Computed values

Crystal & Space group & Case & Functional & Remark & Result & lab value \\
\hline
SiO2 & Cc & -1.5% uniaxial strain along [100] & Tersoff (force field) & - & energy difference ΔE with respect to the unstrained lattice 0.999 meV atom⁻¹; uniaxial tensile stress (negative in compression) -1.328 GPa & - \\
ordered Al0.5Ga0.5N & P4/mmm & +1% uniaxial strain along [110], other dimensions held & r2SCAN & without LO-TO splitting & top zone-centre optical mode 670 cm-1 & - \\
Ba2CoMoO6 & Fm-3m & -1% biaxial strain in the (001) plane & r2SCAN & - & magnetic moment 0.3 μB/atom & - \\
Sb2S3 & C2/m & -3% uniaxial strain along [100] & PBEsol+D3(BJ) & - & computed min. direct gap 0.840 eV & unstrained Sb2S3 (Pnma): smallest direct gap = 1.72 eV (single crystal, direct, optical absorption) \\
CoNa2GeO4 & Pmn2_1 & +1% biaxial strain in the (100) plane & PBEsol & - & volume 13 A^3/atom & unstrained CoNa2GeO4 (Pc): volume = 13.38 Å³/atom (diffraction) \\
θ-Al2O3 & - & - & GW (G₀W₀@PBE) & - & computed min. direct gap 7.548 eV & Al2O3 (α (sapphire), R-3c): band gap = 8.8 eV \\
Ge3Sn3N8 & R-3m & +2% biaxial strain in the (11-20) plane & rSCAN & - & reciprocal of the direction-averaged inverse hole effective mass 0.740 m0 & - \\
WReTiNbS8 & Pmm2 & - & LDA & - & formation energy -1.0 eV atom⁻¹ & - \\